DFT results

trigonal YScCu2O4 (#164) / MACE-MPA-0+D3(BJ) (machine-learned potential) / atomic volume: 14 Å³/atom
rhombohedral ordered GaP0.2As0.2Sb0.6 (#160), +0.5% uniaxial deformation along [11-20] / r2SCAN / atomic volume: 26 Å³/atom
cubic Fr2NaGaF6 (#225) / RS-DDH+SOC / calculated VBM–CBM gap: 9.3 eV
Fe7Co (R-3m) / HISS / net magnetization: 2.9 μ_B/atom
HfMnCoRh (F-43m) / LDA / N(E) within ~0.2 eV of EF: 0.511 states/eV per atom / average vF: 2.977 10⁵ m/s / spin polarization P close to the Fermi level: -36.94 % / largest on-site spin moment: 3.326 μB
rhombohedral Ba2CuAg (#160) / PBEsol / C13: 8.79 GPa / C33: 21.82 GPa / C44: 5.08 GPa / intraband plasma frequency ωp (isotropic average): 2.880 eV / Drude ħω_p (ab-plane component): 3.029 eV / Drude ħω_p (c-axis component): 2.557 eV
1T-NbSe2, shear strain of +3.6% between the [11-20] and [0001] directions / r2SCAN+D3(BJ) / N(E) within ~0.2 eV of EF: 0.599 states/eV per atom / average vF: 4.554 10⁵ m/s / strain energy per atom: 1.613 meV atom⁻¹ / tangential stress: 0.616 GPa
Pd2Ga3 (P-3m1) / PBEsol (remark: without LO-TO splitting) / highest Γ-point phonon frequency: 224 cm^-1
orthorhombic La2YNi2 (#65) / BEEF-vdW / N(E) within ~0.2 eV of EF: 0.866 states/eV per atom / intraband plasma frequency ωp (isotropic average): 2.987 eV / orientationally averaged ρλ figure of merit: 20.24 10⁻¹⁶ Ω m²
hexagonal Y3IrNi2Al3 (#189) / r2SCAN / volumetric mass density: 6.525 g/cc / nearest-neighbor distance averaged over all atoms: 2.715 Å / lattice constant a: 6.946 Å / unit-cell parameter c: 4.003 Å / Ni-site bond length averaged over the 9 nearest neighbours: 2.829 Å
cubic Sc6TaSbO2 (#225), cell parameters taken from Sc6TaNbO2 / PBEsol / calculated VBM–CBM gap: 0.0 eV
3R-AgInO2, +1.2% uniaxial deformation along [1-100] / HSE06 / calculated Eg (direct): 2.517 eV / strain energy per atom: 0.951 meV atom⁻¹ / longitudinal stress in uniaxial tension (+) or compression (−): 1.713 GPa [measured: unstrained AgInO2 (3-layer polytype, R-3m): smallest direct gap = 3.0 eV (powder, diffuse reflectance)]
hexagonal TiCuIn (#194) / SCAN+rVV10 / enthalpy of formation: -0.2 eV/atom
triclinic CaAlGa3O7 (#1), -1% uniaxial deformation along [010] / r2SCAN / atomic volume: 13 Å³/atom
trigonal Au2CrO2 (#164) / r2SCAN (remark: without LO-TO splitting) / highest Γ-point phonon frequency: 576 cm^-1
monoclinic ordered PbBrI0.25Cl0.75 (#8) / rVV10 / maximum zone-centre phonon frequency ω_max of the modelled cell: 159.0 cm^-1